Sc₃In₃WO₁₂ (scandium indium tungsten oxide) in R3 | CHGNet 0.3.0+D3(BJ) (machine-learned potential) | G_VRH: 50.87 GPa | Hill-averaged Young's modulus: 136.7 GPa | elastic constant C11: 209.5 GPa | elastic constant C12: 128.3 GPa | elastic constant C13: 103.4 GPa | elastic constant C33: 222.3 GPa
carbon disulphide in P4₂/mnm, +0.75% biaxial strain parallel to (001) | rVV10 | strain energy per atom: 0.019 meV atom⁻¹ | average in-plane normal stress (+ tensile, − compressive): 0.058 GPa
TaIrCo4 in F-43m | r2SCAN meta-GGA (remark: doubtful) | mean atomic volume: 12.3 Å^3/atom
C₂ClNO in P-1, at p = 1.5 GPa | HSE06+D3 | distance from C to its farthest first-shell neighbor: 1.194 Å | volume change: -13.86 %
Pt₃SSe₃Te₂ in Cm, (001) in-plane biaxial strain of +2%, no out-of-plane cell relaxation | DFT (PBEsol) | average distance from each atom to its closest neighbor: 2.535 Å | minimum first-shell distance around S: 2.396 Å | distance from S to its farthest first-shell neighbor: 2.459 Å
Ti-Co compound TiCo in Pm-3m, +2% biaxial strain parallel to (110) | PBEsol+SOC | total magnetic moment per atom: 0.34 μB per atom
K₄ThS₄ (potassium thorium sulfide) in C2/m | SevenNet-l3i5+D3(BJ) (machine-learned potential) | G_VRH: 12.98 GPa | Hill-averaged Young's modulus: 33.50 GPa | Poisson's ratio νH in the Hill approximation: 0.290 | aggregate compressional wave velocity VP: 3.833 km/s | polycrystalline transverse sound velocity: 2.083 km/s | θD^el: 218.2 K
Ti-Ru compound Ti₅Ru₃ in Im-3m | PET-OMat-S (machine-learned potential) | lowest zone-center optical phonon frequency (negative if imaginary): 155.1 1/cm
CsCdCO₃F in P-6m2 | SevenNet-0+D3(BJ) (machine-learned potential) | elastic constant C44: 13.50 GPa | Poisson's ratio νH in the Hill approximation: 0.371 | aggregate compressional wave velocity VP: 4.059 km/s | polycrystalline transverse sound velocity: 1.840 km/s | θD^el: 245.5 K
LaNiSb in P63/mmc | HSE06 hybrid DFT (remark: doubtful: it includes the strain energy of another functional's geometry) | formation energy from the elements: -1.06 eV per atom
hexagonal close-packed platinum | GFN1-xTB (tight binding) (remark: doubtful: it relaxed to a cell whose proportions differ from the given one's by over 8%) | mean atomic volume: 17.7 Å^3/atom [measured: Pt (Fm-3m): volume 15.09 Å³/atom (diffraction)]
manganese tetraboride in Immm | SevenNet-l3i5 (machine-learned potential) | mean atomic volume: 7.4 Å^3/atom [measured: MnB4 (C2/m): volume 7.33 Å³/atom (diffraction)]
ε-dititanium nitride, -2.4% biaxial strain parallel to (100) | PET-OMAD-S (machine-learned potential) | strain energy per atom: 2.943 meV atom⁻¹ | average in-plane normal stress (+ tensile, − compressive): -2.480 GPa
CsLiZrF₆ (cesium lithium zirconium fluoride) in P-31c | HSE06 hybrid DFT | formation energy from the elements: -3.58 eV per atom
SnC₂N₂Se₂ in P-1 | r2SCAN+rVV10 | length of lattice vector a: 5.014 Å | b: 5.812 Å | cell parameter along the c axis: 10.37 Å | ρ: 3.711 g/cm³ | average distance from each atom to its closest neighbor: 1.494 Å
perovskite potassium trifluorozincate, +1.2% biaxial strain parallel to (110) | DFT (PBEsol) | static relative permittivity: 10.1 [measured: unstrained KZnF3 (Pm-3m): static permittivity 8.85]
TaFeNi2 in I4/mmm | BEEF-vdW | total magnetic moment per atom: 0.46 μB per atom
fcc Rn | PET-MAD-S 1.6+D3(BJ) (machine-learned potential) | bulk elastic modulus: 3 GPa
Ni-Al compound Ni₃Al₅ in C2/m, +3% biaxial strain parallel to (001) | PET-OMat-S (machine-learned potential) | strain energy per atom: 9.428 meV atom⁻¹ | average in-plane normal stress (+ tensile, − compressive): 3.630 GPa
SrZn₂Sb₂ (strontium zinc antimonide) in P-3m1, uniaxially strained by -1.2% along [1-100] | r2SCAN meta-GGA | length of lattice vector a: 4.474 Å | cell parameter along the c axis: 7.755 Å | ρ: 5.664 g/cm³ | average distance from each atom to its closest neighbor: 2.816 Å | minimum first-shell distance around Zn: 2.689 Å | distance from Zn to its farthest first-shell neighbor: 2.800 Å [measured: unstrained SrZn2Sb2 (P-3m1): a = 4.503, c = 7.721 Å (polycrystal)]
ZrV₂Ti₃Ge₂Si in Amm2 | DFT (PBEsol) | formation energy from the elements: -0.56 eV per atom
Ir-Cu-Al compound Ir₃CuAl₃ in R3m | DFT (PBEsol) | electronic DOS in a window of about ±0.2 eV centered on the Fermi energy: 0.621 states/eV per atom
La3TaS7 in Cmcm, +3% biaxial strain in the (001) plane | HSE06 hybrid DFT | distance from S to its farthest first-shell neighbor: 2.914 Å | ε⊥ (normal to the (001) plane): -1.581 %
K₂HfHF₅ in Amm2 | rSCAN | median energy of optical transitions: 12.02 eV